formula  space group  theory  largest atomic moment [μB]  magnetisation [T]  size of the spin polarisation at Fermi level [%]  lead of parallel spins over the best other order [meV per magnetic atom]  experimental value
GdN  Fm-3m  r2SCAN  6.93  2.65  100  10  saturation moment per atom = 3.5 μB; GdN (Fm-3m): ordered moment = 7 μB (film, 79.4 nm, for Gd, SQUID saturation magnetisation)